Simulation summary

crystal	space group	system	theory	remark	result	lab value
YbNaS2	R-3m, No. 166	-	BLYP	-	mean atomic volume 24 Å³ per atom	volume = 22.07 Å³/atom (diffraction)
CuHgSe2O6	P21/c, No. 14	-	LAK	-	mean atomic volume 15 Å³ per atom	volume = 14.51 Å³/atom (293 K, diffraction)
sphalerite zinc(II) selenide	-	-	revPBE+D3	of the electrons alone, at long wavelengths	refraction index 2.65; n_max − n_min 0.000	refractive index = 2.42 (mid-infrared)
KSb	P21/c, No. 14	-	r2SCAN+D4	-	heat of formation -0.6 eV per atom	formation enthalpy = -82.42 kJ/mol, or -0.4271 eV/atom (298.15 K, National Bureau of Standards selected value)
Nb2CAs MAX phase	P63/mmc, No. 194	-	r2SCANh	-	compression modulus 224 GPa	bulk modulus = 224 GPa (295 K, synchrotron X-ray diffraction in a diamond anvil cell to 41 GPa)
α-indium(I) chloride	-	on the r2SCAN+rVV10 structure	B3LYP	it relaxed far from the starting structure	calculated VBM–CBM gap 3.2 eV	-
NbS2Cl2	C2/m, No. 12	-	r2SCAN+rVV10	-	heat of formation -1.3 eV per atom	-
cassiterite (stannic oxide)	-	-	vdW-DF-cx	-	calculated direct gap Eg^dir 0.94 eV	band gap = 3.5 eV (rutile)
Re3B	Cmcm	-	revTPSS	-	mean atomic volume 12 Å³ per atom	volume = 12.21 Å³/atom (diffraction)
CdSb-type zinc monoarsenide	-	on the r2SCAN structure	r2SCAN0	-	calculated VBM–CBM gap 1.7 eV	band gap = 0.9 eV (diffuse reflectance)
delafossite copper gallium oxide	R-3m, No. 166	-	r2SCAN	the highest polar mode's	Γ-point TO mode frequency 622 cm⁻¹	-
Na	Im-3m	-	r2SCAN+rVV10	-	compression modulus 8 GPa	bulk modulus = 6.3 GPa (bcc)
CdTl4I6	P4/mnc, No. 128	on the r2SCAN+rVV10 structure	HSE06 with spin-orbit coupling	-	calculated direct gap Eg^dir 2.23 eV	band gap = 2.8 eV
monoclinic copper germanium sulfide	-	-	SCAN	-	longitudinal sound speed 5.45 km/s; vT 2.89 km/s; θD 362 K	longitudinal speed of sound = 5.66 km/s (298 K, ultrasonic), Debye temperature = 254 K (300 K)
rhombohedral bismuth(III) telluride	R-3m, No. 166	-	PBE	-	heat of formation -0.2 eV per atom	formation enthalpy = -18.7 kcal/mol (rhombohedral, 298 K)
AuCu3-type Pd3Y	-	-	revPBE	-	mean atomic volume 18 Å³ per atom	volume = 16.74 Å³/atom (diffraction)